First-principles data

According to WC, a two-dimensional crystal of CdBiS2Cl has an IP of 5.8 eV. According to PBE, IrZrP2 [P4/nmm] has a lowest optical phonon frequency at Γ (imaginary shown as negative) of 55.41 1/cm. At the PBEsol level, YbGeP2 [P3m1] (at 2 GPa) (remark: doubtful) shows an electronic density of states near the Fermi level (within about 0.2 eV) of 0.293 states/eV per atom and an average vF of 3.120 10⁵ m/s. At the PET-MAD-S 1.6 (machine-learned potential) level, cubic cesium hexachlorotungstate(IV) (Cs2WCl6) [Fm-3m, No. 225] (constrained to the Rb2WCl6 lattice) shows a bulk modulus B0 of 23 GPa. According to AM05, Cu3Au-type TiPt3 has a lowest optical phonon frequency at Γ (imaginary shown as negative) of 109.5 1/cm. According to PBE, NbO2 [I41/amd] has a V/N of 12 Å^3/atom. In experiments on NbO2 (I41/a), the volume is 11.69 Å³/atom (diffraction). At the LDA+SOC level, tetragonal Rb2FBr [P4/mbm, No. 127] (under 2 GPa pressure) shows a theoretical E_gap of 3.5 eV. According to SevenNet-0 (machine-learned potential), cubic FePtNi2 [F-43m, No. 216] has a V/N of 13 Å^3/atom. At the PBE level, hexagonal AgIn [P-6m2, No. 187] (uniaxially strained by +1.5% along [11-20]) shows a strain averaged over the two transverse directions of -0.482 %. According to HSE06@PBE, a two-dimensional crystal of PbBi2Se4 has a CBM depth below vacuum of 4.9 eV. At the MS2 level, a two-dimensional crystal of zirconium nitride bromide (ZrNBr) shows a CBM depth below vacuum of 4.5 eV. At the PBE level, tetragonal BaTiAu4Al4 [P4mm, No. 99] shows a theoretical E_gap of 0.0 eV. According to PBE, β-silicon nitride has a ΔHf of -1.1 eV atom⁻¹. In experiments on it, the formation enthalpy is -828 kJ/mol (powder, 298.15 K, fluorine combustion calorimetry). According to Tersoff (force field), monoclinic Ge5Si9 [C2, No. 5] (+1.6% (001) biaxial strain, out-of-plane dimension fixed) has a ΔE vs. the undeformed cell of 6.868 meV/atom and an average in-plane normal stress (+ tensile, − compressive) of 3.191 GPa. At the PBE level, cubic Ca2AuAs [Fm-3m, No. 225] (ε_biax = +1.5% in the (110) plane) shows a ΔE vs. the undeformed cell of 3.147 meV/atom and an average in-plane normal stress (+ tensile, − compressive) of 1.362 GPa. At the PBEsol level, beta-Zn2V2O7 [C2/m] (-3.6% uniaxial strain along [100]) shows an electron effective mass m* of 1.39 m0. At the r2SCAN level, Sr2TiFeO6 [Fm-3m] (on the lattice of Sr2RuFeO6) shows an average nearest-neighbor distance of 2.123 Å and a mean distance d_avg of the 6 nearest atoms from the Ti site of 1.973 Å. According to PBE+D3(BJ), rhombohedral bismuth telluride (Bi2Te3) [R-3m, No. 166] has a second-order elastic constant C33 of 50.51 GPa, a second-order elastic constant C44 of 35.44 GPa and a Hill-averaged Poisson ratio of 0.245. In experiments on Bi2Te3 (R-3m), the C33 is 47.7 GPa (280 K, ultrasound) and the C44 is 27.38 GPa (single crystal, 300 K, sound velocity). According to LDA, tetragonal Mg8SnSiGe2 [I4/mmm, No. 139] has a density of 3.116 g/cm³, an average nearest-neighbor distance of 2.737 Å, a lattice constant a of 6.381 Å, a cell length c of 12.73 Å and a mean distance d_avg of the 10 nearest atoms from the Mg site of 3.018 Å. At the GLLB-SC level, trigonal ZrSi3O8 [P3, No. 143] (constrained to the TiSi3O8 lattice) shows a theoretical minimum direct energy gap of 9.081 eV. At the r2SCAN level, rhombohedral In2Ga2NAs3 [R3m, No. 160] (remark: doubtful: it includes the strain energy of another functional's geometry) shows a ΔHf of -0.2 eV atom⁻¹. According to SevenNet-l3i5+D3(BJ) (machine-learned potential), InAlAs2 [Pmn21] has a V/N of 26 Å^3/atom. At the r2SCAN+rVV10 level, trigonal NbMoSe3S [P3m1, No. 156] (ε_biax = +3% in the (0001) plane) (remark: doubtful: it includes the strain energy of another functional's geometry) shows a ΔE vs. the undeformed cell of 4.074 meV/atom. According to r2SCAN, tetragonal CdSnO2 [P4mm, No. 99] (remark: doubtful: it includes the strain energy of another functional's geometry) has a ΔHf of -1.1 eV atom⁻¹. At the SevenNet-0 (machine-learned potential) level, tetragonal MoFeGa [I4mm, No. 107] (uniaxially strained by +3.6% along [001]) (remark: doubtful: it relaxed to a cell whose proportions differ from the given one's by over 8%) shows a ΔE vs. the undeformed cell of 3.899 meV/atom and a uniaxial tensile stress (negative in compression) of 2.596 GPa. According to GFN1-xTB (tight binding), trigonal GaB5N3P3 [P3m1, No. 156] (under 4.5 GPa pressure) has a V/N of 10 Å^3/atom. According to PBEsol, orthorhombic GaScAl2O6 [Imm2, No. 44] has a V/N of 9 Å^3/atom. According to LDA, cubic Na2TlScBr6 [Fm-3m, No. 225] (under 8 GPa pressure) has a V/N of 28 Å^3/atom. According to PBEsol, tetragonal TaNbV2O10 [P4, No. 75] (uniaxially strained by +1.6% along [001]) has a lattice constant a of 6.773 Å, a cell length c of 4.066 Å, a density of 4.770 g/cm³, an average nearest-neighbor distance of 1.735 Å, a shortest Ta–neighbor distance in the first coordination shell of 1.823 Å and a maximum distance from Ta to its first-shell neighbors of 2.243 Å. According to PBEsol, La8N4S3Se3 [Pm] has a shortest N–neighbor distance in the first coordination shell of 2.338 Å and a maximum distance from N to its first-shell neighbors of 2.421 Å. According to PBEsol, monoclinic Nb2W2As3P5 [Cm, No. 8] (uniaxial ε_[010] = +2%, ε⊥ = 0) has a ΔE vs. the undeformed cell of 5.059 meV/atom and a uniaxial tensile stress (negative in compression) of 4.975 GPa. At the r2SCAN level, a two-dimensional crystal of TiSTe (isotropic in-plane strain of +1%) (remark: doubtful) shows an electronic density of states near the Fermi level (within about 0.2 eV) of 0.245 states/eV per atom.